First-principles data

fluorite-type cobalt disilicide, (111) in-plane biaxial strain of -0.5%
functional: SevenNet-l3i5 (machine-learned potential)
mean atomic volume: 12.8 Å^3/atom
lab value: unstrained CoSi2 (Fm-3m): volume = 12.87 Å³/atom (diffraction)

ordered Sn0.25Ge0.75 (P-4m2, no. 115), uniaxial strain ∥ [110]: -1%
functional: LDA
mean atomic volume: 24.9 Å^3/atom

BaSnO3 (barium metastannate) (Imma, no. 74), uniaxial strain ∥ [001]: -1.6%
functional: rigid-ion Morse (force field)
mean atomic volume: 13.9 Å^3/atom
lab value: unstrained BaSnO3 (Pm-3m): volume = 13.87 Å³/atom (diffraction)

Al1 Ga2 N2 Sb1 (P3m1, no. 156)
functional: PBE
mean atomic volume: 16.7 Å^3/atom